DFT results

At the SevenNet-0+D3(BJ) (machine-learned potential) level, rock-salt SrO(110) [Fm-3m] (3.6 Å thin film) shows a surface energy of 1.05 J m-2.
At the DFT-PBEsol level, Pb3ZrHfSnO9 [Pm] shows an E_f of -2.25 eV/atom.
As measured, GeSe (orthorhombic (GeS-type, Pnma)) has an ionisation energy of 5.47 eV (photoemission). According to revPBE, an atomically thin sheet of α-GeSe (2L) has an ionisation energy of 4.42 eV.
At the DFT (LDA) level, a sheet of Mo2S3Se [Pm] (2 layers) shows a hole conductivity effective mass (directional harmonic mean) of 1.122 m_e.